Crystal, Space group, Case, Method, Result, experimental value
TaNiAl, "Imma, #74", -, PBEsol, "near-Fermi-level density of states (DOS, window half-width ≈ 0.2 eV) 0.881 states/eV per atom; polycrystalline shear modulus in the Voigt-Reuss-Hill approximation 128.4 GPa; polycrystalline Young's modulus (Hill) 318.0 GPa; Hill-averaged Poisson ratio 0.239; vL (polycrystal) 5.887 km s⁻¹; transverse acoustic velocity vT in polycrystalline form 3.450 km s⁻¹", -
Ir2PtCuAl4, "C222, #21", -, LDA, "near-Fermi-level density of states (DOS, window half-width ≈ 0.2 eV) 0.302 states/eV per atom", -
NaSbS3, "Cmc21, #36", -, LDA, "near-Fermi-level density of states (DOS, window half-width ≈ 0.2 eV) 0.323 states/eV per atom", -
TaPd, "Pmma, #51", -, rMS-RPBEl, "near-Fermi-level density of states (DOS, window half-width ≈ 0.2 eV) 0.943 states/eV per atom; average band velocity magnitude at EF 3.648 10⁵ m/s", -
CaF2-type nickel disilicide, -, -, r2SCAN, "near-Fermi-level density of states (DOS, window half-width ≈ 0.2 eV) 0.272 states/eV per atom; average band velocity magnitude at EF 6.645 10⁵ m/s; directionally averaged bare plasma frequency 5.377 eV; (ρλ)_avg over directions 13.76 10⁻¹⁶ Ω m²", plasma energy = 4.6 eV
PtCu3, Pm-3m, -, HSE06, "near-Fermi-level density of states (DOS, window half-width ≈ 0.2 eV) 0.249 states/eV per atom; average band velocity magnitude at EF 9.278 10⁵ m/s", -
Hf3Si2, "P4/mbm, #127", -, WC, "near-Fermi-level density of states (DOS, window half-width ≈ 0.2 eV) 0.719 states/eV per atom", -
Zr2CSi, "P63/mmc, #194", -, HSE06, "near-Fermi-level density of states (DOS, window half-width ≈ 0.2 eV) 0.274 states/eV per atom", -
Sc2Se, "I4/mmm, #139", -, LDA (VWN), "near-Fermi-level density of states (DOS, window half-width ≈ 0.2 eV) 0.849 states/eV per atom", -
BaSrAuGa, "R3m, #160", -, HSEsol, "near-Fermi-level density of states (DOS, window half-width ≈ 0.2 eV) 0.621 states/eV per atom; average band velocity magnitude at EF 3.226 10⁵ m/s", -
SrPtCuZn, "R3m, #160", -, AM05, "near-Fermi-level density of states (DOS, window half-width ≈ 0.2 eV) 0.389 states/eV per atom; average band velocity magnitude at EF 6.167 10⁵ m/s", -
BaSrCuGa, "R3m, #160", -, vdW-DF3-opt1, "near-Fermi-level density of states (DOS, window half-width ≈ 0.2 eV) 0.896 states/eV per atom; average band velocity magnitude at EF 2.666 10⁵ m/s", -
dititanium oxide, "Pnnm, #58", -, HSE06, "near-Fermi-level density of states (DOS, window half-width ≈ 0.2 eV) 0.231 states/eV per atom", -
LuHfZr2, Cmmm, -, WC, "near-Fermi-level density of states (DOS, window half-width ≈ 0.2 eV) 1.408 states/eV per atom; average band velocity magnitude at EF 3.901 10⁵ m/s", -
Zr3InB, "Pm-3m, #221", -, r2SCAN+SOC, "near-Fermi-level density of states (DOS, window half-width ≈ 0.2 eV) 0.537 states/eV per atom", -
CaAg2, "Imma, #74", "biaxial ε∥ = -1.5%, (010) plane", HSE06, "near-Fermi-level density of states (DOS, window half-width ≈ 0.2 eV) 0.322 states/eV per atom; strain energy Es 3.978 meV atom⁻¹; direction-averaged in-plane stress σip (positive for tension) -1.822 GPa", -